Task: estimate the revPBE+D3 result for alpha-Fe$_{2}$O$_{3}$.
Answer: bulk modulus K 172 GPa
When it is measured, the bulk modulus is 206.6 GPa (corundum).

Task: estimate the r2SCAN, Reuss's bound, as under hydrostatic pressure result for tetragonal TlInSe$_{2}$.
Answer: bulk modulus K 26 GPa

Q: What does r2SCAN meta-GGA give for orthorhombic BeSiN$_{2}$ [Pna2$_{1}$, #33]?
A: The bulk modulus K is 235 GPa.

Q: What does revPBE give for zircon-type HoPO$_{4}$?
A: The bulk modulus K is 125 GPa.
In the lab, it shows a bulk modulus of 152 GPa (zircon, single crystal, 300 K, high-pressure single-crystal XRD).

Q: What does PBE0 give for ilmenite-type MgSiO$_{3}$?
A: The bulk modulus K is 213 GPa.
Measurements on MgSiO3 (R-3) find a bulk modulus of 212 GPa (ilmenite, adiabatic).

Q: What does BLYP give for Ti$_{2}$InC MAX phase?
A: The bulk modulus K is 113 GPa.
Experiment gives it a bulk modulus of 148 GPa (MAX phase).

Q: What does r2SCAN, Reuss's bound at 300 K give for hcp Zr?
A: The bulk modulus K is 93 GPa.
When Zr (P63/mmc) is measured, the bulk modulus is 94.9 GPa (298 K).

Q: What does B3LYP give for Hf$_{2}$SnC MAX phase?
A: The bulk modulus K is 136 GPa.
Experimentally, it has a bulk modulus of 169 GPa (211 MAX phase, hexagonal, powder, 300 K, high-pressure energy-dispersive XRD in DAC).

Q: What does LAK give for C49 ZrSi$_{2}$?
A: The bulk modulus K is 129 GPa.

Task: estimate the r2SCAN+D3, Reuss's bound, as under hydrostatic pressure result for dwornikite (NiSO$_{4}$·H$_{2}$O).
Answer: bulk modulus K 68 GPa
Experiment gives it a bulk modulus of 63.4 GPa (single crystal, single-crystal XRD in a diamond-anvil cell to 2.3 GPa).

Q: What does B3LYP give for half-Heusler HfCoSb [F$\bar{4}$3m, #216]?
A: The bulk modulus K is 141 GPa.

Q: What does vdW-DF-cx give for fluorapatite (Ca$_{5}$(PO$_{4}$)$_{3}$F)?
A: The bulk modulus K is 90 GPa.
As measured, it has a bulk modulus of 98 GPa (fluorapatite).

Q: What does HSE06+D3, Reuss's bound, as under hydrostatic pressure give for BaMgF$_{4}$ [Cmc2$_{1}$, #36]?
A: The bulk modulus K is 59 GPa.
In the lab, it shows a bulk modulus of 60.65 GPa (orthorhombic, 293 K, adiabatic, Hill average of measured single-crystal constants, ultrasonic pulse).

Q: What does HSEsol give for rock-salt LiBr [Fm-3m]?
A: The bulk modulus K is 29 GPa.
In the lab, it shows a bulk modulus of 24.27 GPa (NaCl structure, Murnaghan fit to 45 kbar, piston displacement compression).

Task: estimate the BEEF-vdW result for Mn$_{3}$O$_{4}$ [I4$_{1}$/amd, #141].
Answer: bulk modulus K 111 GPa
Experimentally, Mn3O4 (I41/amd) has a bulk modulus of 137.4 GPa.

Q: What does r2SCAN+rVV10 give for body-centered orthorhombic BeH$_{2}$?
A: The bulk modulus K is 29 GPa.

Task: estimate the r2SCANh result for KCN [Pmmn, #59].
Answer: bulk modulus K 18 GPa
Experimentally, KCN (NaCl type, Fm-3m) has a bulk modulus of 14.3 GPa.

Task: estimate the RPBE result for CdSb [Pbca, #61].
Answer: bulk modulus K 33 GPa

Q: What does vdW-DF-cx give for Cr$_{2}$O$_{3}$ [R$\bar{3}$c, #167]?
A: The bulk modulus K is 217 GPa.
Measurements on it find a bulk modulus of 238 GPa (corundum type, Birch-Murnaghan fit, K' fixed at 4).

Q: What does r2SCAN+D4 give for BeAl$_{2}$O$_{4}$ [Pnma, #62]?
A: The bulk modulus K is 239 GPa.
As measured, it has a bulk modulus of 242 GPa (high-pressure X-ray diffraction).

Q: What does r2SCAN+D4 give for Cu?
A: The bulk modulus K is 172 GPa.
Experiment gives Cu (Fm-3m) a bulk modulus of 138 GPa (293 K).

Task: estimate the HSEsol result for hP12-WB$_{2}$.
Answer: bulk modulus K 358 GPa
When it is measured, the bulk modulus is 349 GPa (powder, ultrasonic).

Q: What does AM05 give for zinc-blende AlAs [F-43m]?
A: The bulk modulus K is 71 GPa.
When it is measured, the bulk modulus is 78 GPa (cubic).

Task: estimate the SCAN result for NaOsO3 [Pnma].
Answer: bulk modulus K 177 GPa
In the lab, it shows a bulk modulus of 152 GPa (orthorhombic perovskite, synchrotron XRD compression to 41 GPa).

Task: estimate the rev-vdW-DF2, under hydrostatic pressure result for 2H-SnS2 [P-3m1].
Answer: bulk modulus K 25 GPa
Experiment gives it a bulk modulus of 27.9 GPa.

Task: estimate the BLYP result for PbAlO(BO3) [Pnma].
Answer: bulk modulus K 65 GPa

Task: estimate the PBE+D3 result for TiP-type MoC.
Answer: bulk modulus K 350 GPa

Q: What does BLYP give for ScAlO3 perovskite [Pnma]?
A: The bulk modulus K is 195 GPa.
Experimentally, it has a bulk modulus of 218 GPa (orthorhombic perovskite, 298 K).

Task: estimate the BEEF-vdW result for CsCl-type TmCd.
Answer: bulk modulus K 59 GPa

Q: What does LAK, Reuss's bound, as under hydrostatic pressure give for kagome CsTi$_{3}$Bi$_{5}$?
A: The bulk modulus K is 18 GPa.

Task: estimate the rev-vdW-DF2 result for antifluorite Be$_{2}$B.
Answer: bulk modulus K 147 GPa
In experiments on it, the bulk modulus is 124 GPa (298 K, adiabatic).

Task: estimate the r2SCAN0 result for rock-salt EuSe [Fm$\bar{3}$m, #225].
Answer: bulk modulus K 46 GPa
In the lab, it shows a bulk modulus of 52 GPa (cubic).